DFT (LDA) run on gallium nitride finished: cell volume per atom = 11.2 Å3/atom [experimental value: volume 11.52 Å³/atom (diffraction)]
TASK run on SnGe3Se4 (Pm) finished: electron effective mass = 0.25 m_e
r2SCAN+rVV10 run on tetragonal MoHf2 (I4/mmm), on the lattice of Ti2Mo finished: DOS near E_F (about ±0.2 eV) = 1.210 states/eV per atom, average band velocity magnitude at E_F = 3.936 10⁵ m/s
PET-MAD-S 1.6 (machine-learned potential) run on rhombohedral RhNaS2 (R-3m) finished: cell volume per atom = 17.6 Å3/atom
DFT-HSE06 run on CsMg4PAs2 (P4/mmm) finished: bulk modulus B_0 = 30 GPa
PET-OMat-S (machine-learned potential) run on tetragonal Pt8Co (I4/mmm), at 10 GPa (remark: without LO-TO splitting) finished: maximum zone-center phonon frequency (no LO-TO splitting) = 190 cm^-1
SCAN run on Ti2NbSi2 (P4/mbm) finished: ΔE_f = -0.78 eV atom⁻¹
DFT-PBEsol run on Sr2Bi3 (Immm) finished: cell volume per atom = 34.4 Å3/atom [experimental value: Sr2Bi3 (Pnna): volume 35.03 Å³/atom (diffraction)]
PBEsol+D3(BJ) run on GaAl3As2Sb2 (Cm) finished: electron effective mass = 0.11 m_e
DFT-HSE06 run on tetragonal SnScMg2 (P4/mmm), at 6 GPa (remark: without LO-TO splitting) finished: maximum zone-center phonon frequency (no LO-TO splitting) = 310 cm^-1
r2SCAN+SOC run on tetragonal ScBa2O3F (P4/nmm), -2.4% uniaxial strain along [001] finished: cell volume per atom = 16.6 Å3/atom
DFT-PBEsol run on tetragonal ordered Sc2Hf0.5Ti0.5Co3 (I4/mmm) finished: cell volume per atom = 14.4 Å3/atom
DFT-HSE06 run on tetragonal Sn2AlMgBa (I-4m2), +2.25% shear strain between [001] and [100] (remark: without LO-TO splitting) finished: maximum zone-center phonon frequency (no LO-TO splitting) = 245 cm^-1
rev-vdW-DF2 run on In2TeSe (R3m) finished: bulk modulus B_0 = 23 GPa
optB88-vdW run on tetragonal ordered Mg0.6Zn0.4Se (I-4m2), +3% uniaxial strain along [110] finished: energy relative to the unstrained structure = 2.548 meV/atom, uniaxial stress (+ tensile, − compressive) = 1.089 GPa
DFT-r2SCAN run on tetragonal GaAgGe5 (P4/mmm) finished: cell volume per atom = 19.4 Å3/atom
HISS run on monoclinic gadolinium orthogallate (C2/m) (remark: doubtful) finished: direction-averaged hole mass m_h (harmonic mean) = 2.300 m_e
DFT-PBEsol run on trigonal B2Al2P3As (P3m1) finished: speed of sound (shear waves, polycrystal) = 4.708 km/s, Debye temperature derived from elastic moduli = 611.5 K
DFT-HSE06 run on tetragonal Cu3CoTi4 (P4mm) finished: calculated band gap = 0.00 eV
rVV10 run on LaAgAlSi2 (I4mm) finished: cell volume per atom = 20.6 Å3/atom
rVV10 run on rhombohedral MoNa2Br6 (R-3), -4.5% uniaxial strain along [11-20], other dimensions held finished: calculated band gap = 0.00 eV
HSE03 run on ScO2 (P-1) finished: DOS near E_F (about ±0.2 eV) = 0.135 states/eV per atom
DFT-PBEsol run on monoclinic Li2TeSeO6F2 (Cm) (remark: doubtful) finished: direction-averaged hole mass m_h (harmonic mean) = 6.312 m_e
PET-MAD-S 1.6 (machine-learned potential) run on trigonal GaIn2Te3 (P-3m1), +2% biaxial strain in the (0001) plane, other dimensions held finished: energy relative to the unstrained structure = 5.835 meV/atom, half-trace of the in-plane stress tensor (compression negative) = 1.567 GPa
DFT-HSE06 run on tetragonal SnSr4Te5 (I4/mmm) finished: calculated minimum direct energy gap = 1.240 eV, direction-averaged hole mass m_h (harmonic mean) = 0.159 m_e
GAM run on monoclinic BiIn6Sb2Te2Se (C2/m) (remark: doubtful: the cell and its end members may not have kept one structure) finished: enthalpy of mixing ΔH_mix from the C2/m end members In6Sb3Te2Se and In6Bi3Te2Se = -0.649 meV/atom
SCAN run on hexagonal Cu3Ru5 (P-6m2), on the lattice of Ru5Pt3 finished: DOS near E_F (about ±0.2 eV) = 0.757 states/eV per atom
PET-OMAD-S (machine-learned potential) run on Cu2ZnGeTe3S (Cm), +3.6% uniaxial strain along [010] finished: minimum optical phonon frequency ω_min at the Γ point (imaginary modes negative) = 55.80 cm^-1
rSCAN run on orthorhombic CuRuW2 (Cmmm) (remark: doubtful) finished: average band velocity magnitude at E_F = 4.928 10⁵ m/s
HSEsol run on Sc6NiPd2Zn3 (Cmmm) finished: DOS near E_F (about ±0.4 eV) = 0.500 states/eV per atom, highest Gamma-point phonon wavenumber of the calculated cell = 267.0 cm^-1
optB88-vdW run on tetragonal Al2Ru3W (P4/mmm) finished: DOS near E_F (about ±0.4 eV) = 0.524 states/eV per atom
DFT (LDA) run on Nb2CoAl8 (P4/mmm) finished: cell volume per atom = 14.9 Å3/atom